Simulation summary

## ZnAgCuGeS4 [I-4]
r²SCAN0 results
calculated band gap: 2.62 eV

## Na2SiSeO6 [R3]
BLYP results
calculated band gap: 3.04 eV

## AlBP2 [P3m1], at 2.5 GPa
LC-ωPBE results
remark: doubtful: the step to a band edge, which was taken from another method's bands, may not hold here
calculated band gap: 5.60 eV

## beta-PbF2
rMS-RPBEl results
calculated band gap: 4.67 eV
observed: band gap = 5.0 eV (cubic)

## C49 HfGe2
HSE results
calculated band gap: 0.00 eV
observed: band gap = 0 eV (a metal, no gap)

## BaGe2 [P-3m1], on the lattice of BaSi2
HSE results
calculated band gap: 0.00 eV
observed: unstrained BaGe2 (orthorhombic, Pnma): band gap = 1.0 eV

## BaS2 [I4/mcm], +1.5% biaxial strain in the (001) plane
HSE results
calculated band gap: 2.40 eV
observed: BaS2 (C2/c): optical gap = 2.7 eV (give or take 0.1, taken as an indirect gap, at room temperature, from a Tauc plot of transmittance, on a polycrystalline film)

## RbWF6 [R-3], on the lattice of RbCrF6
HSE results
remark: doubtful: the cells may be in different spin or electronic states, so their differences needn't come from the stated change
calculated band gap: 0.00 eV

## Ti7Ge [Pm-3]
HSE results
calculated band gap: 0.00 eV

## Ag3Zn2Sr [P6/mmm]
HSEsol results
calculated band gap: 0.00 eV

## AuNbZr2 [P4/mmm]
HSE results
calculated band gap: 0.00 eV

## LuNa3Br6 [R3]
WC results
calculated band gap: 4.58 eV

## WBaF6 [Fm-3m], +1% uniaxial strain along [001]
optB88-vdW results
calculated band gap: 0.00 eV

## InHgCl [F-43m]
LDA results
calculated band gap: 0.00 eV

## Al2GaSb3 [P3m1], at 6 GPa
HSE results
calculated band gap: 1.52 eV

## BiTlAg2I4Br2 [P1], on the lattice of Na2TlBiI4Br2
HSE results
calculated band gap: 2.96 eV

## IrWTa2 [Fm-3m]
r²SCAN results
calculated band gap: 0.00 eV

## arsenopyrite FeAsS, at 4.5 GPa
TPSSh results
calculated band gap: 1.32 eV
observed: FeAsS (P21/c) at ambient pressure: band gap = 0.78 eV

## GaSbNP [P3m1], on the lattice of GaAlNP
r²SCAN-L results
calculated band gap: 0.00 eV

## Sc4C3 [I-43d]
LDA results
calculated band gap: 0.25 eV

## Al8Ni3Co [Pm-3m]
HSE results
calculated band gap: 0.00 eV

## ordered Hg0.4Zn0.6Se0.4Te0.6 [R3m], on the lattice of Cd2Zn3Se2Te3
M06-SX results
calculated band gap: 0.39 eV

## ZrSr6O8 [Fm-3m], +3% uniaxial strain along [111]
HSE results
calculated band gap: 5.16 eV

## CdCaSe2 [R-3m]
PBE0 results
calculated band gap: 3.17 eV

## CuAuBa2 [Amm2]
HSEsol+SOC results
calculated band gap: 0.00 eV

## ZnPdLaCa [F-43m]
HSE results
calculated band gap: 0.00 eV

## MoHfSe2Te2 [P-6m2]
rev-vdW-DF2 results
calculated band gap: 0.00 eV

## AlIn3Sc3N7 [R3m]
WC results
calculated band gap: 1.07 eV

## Zn2Y2Cu2As3P [Cm]
HSE results
calculated band gap: 0.53 eV

## wurtzite CdS [P63mc]
r²SCAN+D3(BJ) results
calculated band gap: 1.64 eV
observed: band gap = 2.45 eV (wurtzite, direct)

## La2S2Se [Immm]
HSE results
calculated band gap: 3.04 eV

## VTaSi4 [Cm]
HISS results
calculated band gap: 0.00 eV